Pb3NiBa in I4mm
functional: HSE06
enthalpy of formation: -0.36 eV per atom

AgMgRbTe2 in I-4m2
functional: PET-MAD-S 1.6 (machine-learned potential)
enthalpy of formation: -0.94 eV per atom

HgSnS2 in P-3m1
functional: RPA@r²SCAN
remark: doubtful: it includes the strain energy of another functional's geometry
enthalpy of formation: -0.43 eV per atom

C6H28N6S6Si2 in P-1
functional: PBEsol
enthalpy of formation: -0.37 eV per atom

CrAs2 in Pnn2
functional: N12
enthalpy of formation: -0.16 eV per atom

La3Ir7Pd2 in R-3m
functional: SG4
enthalpy of formation: -0.53 eV per atom

Zr3As4 in I-43d
functional: PBEsol
enthalpy of formation: -1.01 eV per atom

In4NSb3 in I-42m
functional: HSE06
enthalpy of formation: -0.03 eV per atom

ordered BiInSe1.5Te1.5 in R3m
functional: rev-vdW-DF2
enthalpy of formation: -0.32 eV per atom

In3HgZn2Ba6 in Immm
functional: r²SCAN
enthalpy of formation: -0.42 eV per atom

LuSr2AsO6 in C2/m
functional: revTPSS
remark: doubtful: it includes the strain energy of another functional's geometry
enthalpy of formation: -2.69 eV per atom

PbLa2CaO6 in R-3
functional: HSE06
enthalpy of formation: -2.67 eV per atom

Mg3RuPd2Ge3 in P-62m
functional: PET-OMAD-S (machine-learned potential)
enthalpy of formation: -0.51 eV per atom

Sc4Te3S4 in C2/m
functional: OFR2
remark: doubtful: it includes the strain energy of another functional's geometry
enthalpy of formation: -1.64 eV per atom

WVB2 in Amm2
functional: RPA@r²SCAN
enthalpy of formation: -0.65 eV per atom

C56H62Ge2 in P-1
functional: SCAN+rVV10
remark: doubtful: it includes the strain energy of another functional's geometry
enthalpy of formation: -0.06 eV per atom

Mo2Zr4C3 in P3m1
functional: PBEsol
enthalpy of formation: -0.46 eV per atom

LaCl3 in P63/mmc
functional: HSE06
enthalpy of formation: -2.45 eV per atom
measured: LaCl3 (P63/m): formation enthalpy = -1072.2 kJ/mol (298 K)

Sb2S2Se in Pnnm
functional: HSE06
remark: doubtful: it includes the strain energy of another functional's geometry
enthalpy of formation: -0.13 eV per atom

InSbSe4 in C2/m
functional: MACE-MPA-0 (machine-learned potential)
remark: doubtful: it includes the strain energy of another functional's geometry
enthalpy of formation: -0.21 eV per atom

Pt2MnSc in P4/mmm
functional: MACE-MPA-0 (machine-learned potential)
enthalpy of formation: -0.87 eV per atom

SbTeO in I4/mmm
functional: TM
enthalpy of formation: -0.67 eV per atom

NbWAu8 in P4/m
functional: optB88-vdW
remark: doubtful: it includes the strain energy of another functional's geometry
enthalpy of formation: 0.23 eV per atom

NbGaCN in P-6m2
functional: r²SCAN
enthalpy of formation: -0.18 eV per atom

CaMgP2Te3Se3 in P1
functional: LDA
enthalpy of formation: -0.58 eV per atom

Pd2BaSb2 in I4/mmm
functional: HSE06
remark: doubtful: it includes the strain energy of another functional's geometry
enthalpy of formation: -0.96 eV per atom

AgTi in Fd-3m
functional: HSE06
remark: doubtful: it includes the strain energy of another functional's geometry
enthalpy of formation: 0.20 eV per atom
measured: AgTi (P4/nmm): formation enthalpy = -3.199 kJ/mol (powder, direct synthesis calorimetry)

BiGa2AlN4 in Ama2
functional: optB88-vdW
remark: doubtful: it includes the strain energy of another functional's geometry
enthalpy of formation: -0.44 eV per atom

Zn3CdHg2S6 in P1
functional: HSE06
enthalpy of formation: -0.69 eV per atom

PbLa4AsTe2 in P2/m
functional: r²SCAN+rVV10
enthalpy of formation: -1.63 eV per atom

Ta2Ge3 in C2/m
functional: PBEsol
enthalpy of formation: -0.19 eV per atom

r-BS
functional: LDA
enthalpy of formation: -0.52 eV per atom